{"compound": "SrGa2", "space_group": "P6/mmm", "system": "-1.5% uniaxial strain along [1-100]", "method": "r2SCAN meta-GGA", "unit cell dimension a [Å]": 4.262, "lattice constant c [Å]": 4.797, "density ρ [g/cm^3]": 4.951, "avg. NN distance r_NN [Å]": 2.781, "d_min(Ga–first shell) [Å]": 2.460, "first-shell Ga bond distance (max.) [Å]": 2.478, "experimental value": "unstrained SrGa2 (AlB2 type, P6/mmm): a = 4.344, c = 4.732 Å"}
{"compound": "AlGa6P7", "space_group": "R3m, rhombohedral", "method": "DFT (PBE)", "unit cell dimension a [Å]": 3.894, "lattice constant c [Å]": 66.74, "density ρ [g/cm^3]": 3.764, "avg. NN distance r_NN [Å]": 2.383}
{"compound": "TeO2", "space_group": "P43212", "system": "-0.8% biaxial strain in the (001) plane", "method": "DFT (PBE)", "unit cell dimension a [Å]": 4.936, "lattice constant c [Å]": 7.648, "density ρ [g/cm^3]": 5.689, "avg. NN distance r_NN [Å]": 1.914, "d_min(O–first shell) [Å]": 1.914, "first-shell O bond distance (max.) [Å]": 1.914, "experimental value": "unstrained TeO2 (paratellurite, P41212): density = 6 g/cm³ (293 K); unstrained TeO2 (paratellurite, tetragonal, P41212): a = 4.81, c = 7.613 Å"}
{"compound": "Co2Fe3Ni", "space_group": "P2/m, monoclinic", "system": "-1% (100) biaxial strain", "method": "DFT (PBE)", "unit cell dimension a [Å]": 6.296, "unit-cell parameter b [Å]": 2.800, "lattice constant c [Å]": 7.982, "density ρ [g/cm^3]": 8.391, "avg. NN distance r_NN [Å]": 2.430, "d_min(Co–first shell) [Å]": 2.425}
{"compound": "Ti3HfCN3", "space_group": "Amm2", "method": "DFT (PBE)", "unit cell dimension a [Å]": 3.087, "unit-cell parameter b [Å]": 8.700, "lattice constant c [Å]": 6.164, "density ρ [g/cm^3]": 7.546, "avg. NN distance r_NN [Å]": 2.146, "d_min(N–first shell) [Å]": 2.143}
{"compound": "SnSi2", "space_group": "I-4m2", "system": "+0.8% biaxial strain in the (110) plane", "method": "r2SCAN meta-GGA", "unit cell dimension a [Å]": 4.111, "lattice constant c [Å]": 17.65, "density ρ [g/cm^3]": 3.895, "avg. NN distance r_NN [Å]": 2.501, "d_min(Sn–first shell) [Å]": 2.576, "first-shell Sn bond distance (max.) [Å]": 2.586}
{"compound": "CdHgSSe", "space_group": "P3m1", "method": "DFT (PBE)", "unit cell dimension a [Å]": 4.312, "lattice constant c [Å]": 7.055, "density ρ [g/cm^3]": 6.199, "avg. NN distance r_NN [Å]": 2.620}
{"compound": "CuI2O2Sr2", "space_group": "I4/mmm, tetragonal", "system": "under uniaxial strain of -1.6% in the [110] direction", "method": "PBE+D3(BJ)", "unit cell dimension a [Å]": 4.008, "lattice constant c [Å]": 19.69, "density ρ [g/cm^3]": 5.507, "avg. NN distance r_NN [Å]": 2.548, "d_min(I–first shell) [Å]": 3.302, "first-shell I bond distance (max.) [Å]": 3.408, "experimental value": "unstrained CuI2O2Sr2 (I4/mmm): a = 4.03 Å (powder)"}
{"compound": "CGeSnTa", "space_group": "P3m1, trigonal", "method": "DFT (PBEsol)", "unit cell dimension a [Å]": 3.314, "lattice constant c [Å]": 7.574, "density ρ [g/cm^3]": 8.859, "avg. NN distance r_NN [Å]": 2.207}
{"compound": "Fe3Si", "space_group": "Fm-3m", "system": "at 10 GPa", "method": "DFT (PBE)", "unit cell dimension a [Å]": 5.521, "density ρ [g/cm^3]": 7.719, "avg. NN distance r_NN [Å]": 2.391, "d_min(Si–first shell) [Å]": 2.391, "first-shell Si bond distance (max.) [Å]": 2.391, "relative volume variation [%]": -4.146, "experimental value": "Fe3Si (Fm-3m) at ambient pressure: density = 7.191 g/cm³ (single crystal, 293 K); Fe3Si (gupeiite, Fm-3m) at ambient pressure: a = 5.67 Å"}
{"compound": "C2SiW", "space_group": "P3m1, trigonal", "system": "-1.2% (0001) biaxial strain", "method": "DFT (PBEsol)", "unit cell dimension a [Å]": 3.051, "lattice constant c [Å]": 5.618, "density ρ [g/cm^3]": 8.652, "avg. NN distance r_NN [Å]": 1.919, "d_min(Si–first shell) [Å]": 1.859, "first-shell Si bond distance (max.) [Å]": 1.935}
{"compound": "Hf2S6Ti", "space_group": "P-3m1, trigonal", "method": "PBE+D3(BJ)", "unit cell dimension a [Å]": 3.530, "lattice constant c [Å]": 17.03, "density ρ [g/cm^3]": 5.395, "avg. NN distance r_NN [Å]": 2.497}